Ti₂PbBaO₆ in I4mm, +1% isotropic strain within the (110) plane | PBE | calculated VBM–CBM gap 2.1 eV
Ta₃Ca₂NaO₁₀ in P4/mmm | PBE | crystallographic density D_x 5.771 g cm⁻³ | mean nearest-neighbour distance 2.073 Å | cell length a 3.920 Å | unit-cell edge length c 15.10 Å | average distance from the Ta site to the atoms in its nearest-neighbour shell 1.963 Å
GaYBN3 in P3m1 | PBEsol | conduction-band effective mass 0.23 m₀
V₂Ti₂Si₃Ge in Pm, -1% axial strain in the [010] direction | PET-OMat-S (machine-learned potential) | atomic volume 14 Å3/atom
ReWS₂Te₂ in P6̄m2 | PBE+D3(BJ) | cell length a 3.378 Å | unit-cell edge length c 12.64 Å | crystallographic density D_x 9.164 g cm⁻³ | mean nearest-neighbour distance 2.558 Å
Al₂GaB₃P₆ in P3m1 | PBEsol | elastic stiffness coefficient c33 307.2 GPa | elastic stiffness coefficient c44 52.61 GPa | VRH Poisson's ratio 0.231 | estimated Vickers hardness (empirical correlation) 10.87 GPa | longitudinal acoustic velocity (polycrystalline average) 8.264 km/s | polycrystalline transverse sound velocity 4.886 km/s
Zr₂CIn MAX phase in P6₃/mmc | PBE | atomic volume 18 Å3/atom
zinc metastannate in R32 | LDA (remark: doubtful: it includes the strain energy of another functional's geometry) | formation enthalpy -1.7 eV per atom
Al₂Ga₃BN₆ in P3m1 | r²SCAN | atomic volume 10 Å3/atom
scandium tantalate in P4̄m2 | PBEsol | cell length a 3.486 Å | unit-cell edge length c 5.147 Å | crystallographic density D_x 7.698 g cm⁻³ | mean nearest-neighbour distance 2.015 Å | shortest interatomic distance involving Ta 1.978 Å
Cd₂SrSb₂ in P3̄m1 | PBE | atomic volume 32 Å3/atom [measured: volume 30.04 Å³/atom (diffraction)]
Ga4TeSe2S in R3m | PBE+D3(BJ) | cell length a 3.813 Å | unit-cell edge length c 47.64 Å | crystallographic density D_x 4.954 g cm⁻³ | mean nearest-neighbour distance 2.468 Å | smallest first-neighbour distance of gallium 2.412 Å | maximum first-shell Ga–neighbour separation r_max 2.608 Å
Co₆MoZr in Pmm2 | WC (remark: doubtful: it includes the strain energy of another functional's geometry) | formation enthalpy -0.1 eV per atom
Zr4S5Se3 in Cm | SevenNet-0 (machine-learned potential) (remark: without LO-TO splitting) | ω_max(Γ) 310 1/cm
MoWTe₄, isolated sheet | PBE (remark: without LO-TO splitting) | ω_max(Γ) 273 1/cm
hexagonal SnFe₃, +1% isotropic strain within the (0001) plane | PBEsol | net magnetization 1.7 μB per atom [measured: unstrained SnFe3 (P63/mmc): saturation moment per atom 1.7 μB (single crystal, 2 K, SQUID magnetometry)]
ScInN2 in C2/m, +1.6% biaxial strain in the (001) plane, other dimensions held | PBEsol (remark: doubtful) | hole effective mass (harmonic mean over directions) 0.560 m₀
TiV3O6 in R3 | r²SCAN | DOS at the Fermi level 0.664 states/eV per atom | spin polarization near the Fermi level 3.58 % | maximum site-projected spin moment 1.542 Bohr magnetons
tungsten mononitride in P6₃mc | r²SCAN | DOS near E_F (about ±0.2 eV) 0.619 states/eV per atom
manganese phosphorus trisulfide in C2/m | HSE03 | calculated smallest direct gap 2.585 eV | maximum site-projected spin moment 4.451 Bohr magnetons [measured: band gap 3.0 eV (monoclinic), ordered moment 4.43 μB (for Mn, by neutron diffraction)]
GaScYN₃ in P3m1 | PBEsol | hole effective mass (harmonic mean over directions) 0.615 m₀ | VRH shear modulus G 81.12 GPa | Hill-averaged Young's modulus 213.7 GPa | elastic stiffness coefficient c11 347.9 GPa | elastic stiffness coefficient c12 140.2 GPa
hafnium silicate in P6₃mc | r²SCAN | formation enthalpy -3.2 eV per atom [measured: HfSiO4 (I41/amd): formation enthalpy -2050 kJ/mol (powder, 298 K, drop solution calorimetry)]
10H-zinc sulphide | LDA | atomic volume 19 Å3/atom [measured: volume 19.76 Å³/atom (10-layer polytype, diffraction)]
In₂MnSr in I4/mmm | PBE (remark: not the ground state) | formation enthalpy 0.0 eV per atom